DFT results

[r2SCAN+D3(BJ)] SnSi4C3Ge2 [Cm], neutral antisite Ge on the Si sublattice (GeSi) (site 2 of 4), 30-atom cell: DOS near E_F (about ±0.4 eV) = 0.114 states/eV per atom
[PBE+D3(BJ)] NaAg2Br2I [P3m1], neutral I monovacancy (VI), 24-atom cell (remark: doubtful: the moment doesn't fit the electron count, so bands are partly filled on this k-mesh): calculated widest band gap in the vicinity of the Fermi level = 0.941 eV, calculated highest occupied to lowest unoccupied eigenvalue gap = 0.000 eV
[GGA-PBEsol] ordered ZrAs1.25P0.75 [Pm], Sb incorporated on the As sublattice (SbAs) (site 3 of 5), 20% Sb: DOS near E_F (about ±0.4 eV) = 0.199 states/eV per atom
[rSCAN] NaCl-type InAs(001) surface, 11.3 Å film: DOS near E_F (about ±0.2 eV) = 0.468 states/eV per atom
[GGA-PBEsol] Li2MnFeV2O8 [C2/m] (remark: doubtful): V/N = 10.7 Å³/atom
[LDA] NbAs(100) surface [I41md], 3.4 Å film: E_vac − E_F = 5.12 eV
[PBE+D3(BJ)] MoReS4 [Pm]: lattice parameter a = 5.460 Å, b-axis lattice constant = 3.115 Å, unit-cell parameter c = 6.274 Å, ρ_calc = 6.673 g/cm3, nearest-neighbor distance averaged over all atoms = 2.386 Å, conventional unit-cell parameter β = 106.8 degrees
[GGA-PBEsol] AuCuSb2 [P-3m1]: DOS near E_F (about ±0.2 eV) = 0.419 states/eV per atom, mean magnitude of the group velocity on the Fermi surface = 8.138 10⁵ m/s
[SevenNet-0 (machine-learned potential)] Hf4Ta3NbRe4 [P2/m]: ΔH_f = -0.21 eV atom⁻¹
[HSE06] Ge2SiN4 [R3m]: calculated widest band gap in the vicinity of the Fermi level = 3.264 eV, calculated highest occupied to lowest unoccupied eigenvalue gap = 3.264 eV
[HSE03] Bi2O2S(100) surface [I4/mmm], 3.8 Å film: calculated band-gap energy = 2.33 eV
[GGA-PBE] δ-AuSn(10-10) surface [P63/mmc], 7.6 Å film: E_vac − E_F = 4.14 eV
[SevenNet-l3i5+D3(BJ) (machine-learned potential)] HfSn3Se8 [P-3m1]: V/N = 25.8 Å³/atom
[GGA-PBEsol] HfZrGe2O8 [I-4m2], Al substituting for Ge (site 1 of 2), 1 in 6: net magnetic moment of the simulation cell (spin only) = 0.971 μ_B, largest atomic spin magnetic moment = 0.094 μ_B
[PBE+D3(BJ)] SnSeS [P1], two-dimensional crystal, 2 layers (remark: doubtful): ionisation energy = 6.32 eV
[WC] alpha-Al2O3 [R-3c], (0001) surface, 4.3 Å film (remark: doubtful: it includes the strain energy of another functional's geometry): surface energy σ = 2.17 J/m²; vs measured: Al2O3 (R-3c): mean surface energy = 1 J/m² (from equilibrium with liquid nickel, sessile drop)
[PBE0@PBE] demicheleite-(I) (BiSI), (010) surface plane, 6.3 Å film: CBM depth below vacuum = 3.49 eV; vs measured: BiSI (Pnma): electron affinity = 4.3 eV (film, nanostructure, UPS ionisation energy minus optical gap)
[GGA-PBE] ZrWC [P3m1], Hf incorporated on the Zr sublattice (HfZr), 1 in 9: substitutional energy = -0.18 eV
[LAK] CoNiSi4 [Pmmn], Ru incorporated on the Co sublattice (RuCo), 1 in 4: DOS near E_F (about ±0.4 eV) = 0.211 states/eV per atom
[MACE-MPA-0 (machine-learned potential)] ordered Sc0.6In0.4N(010) surface [Immm], 6.9 Å film: surface energy σ = 1.08 J/m²
[MACE-MPA-0 (machine-learned potential)] InAl2P3 [Cmc21], (100) surface, 17.9 Å film: surface energy σ = 0.73 J/m²
[GLLB-SC] W2MoS6 [Cm], two-dimensional crystal, 1 layer: calculated E_g^dir = 2.471 eV
[PET-MAD-S 1.6 (machine-learned potential)] Pt10AuAlAs2 [Pmmm]: ΔH_f = -0.33 eV atom⁻¹
[GGA-PBE] InGa3Se2S2 [P3m1], Fe incorporated on the Ga sublattice (FeGa) (next to 1 In and 3 Se), 1 in 12 (remark: doubtful: the moment doesn't fit the electron count, so bands are partly filled on this k-mesh): net magnetic moment of the simulation cell (spin only) = 4.102 μ_B, largest atomic spin magnetic moment = 3.133 μ_B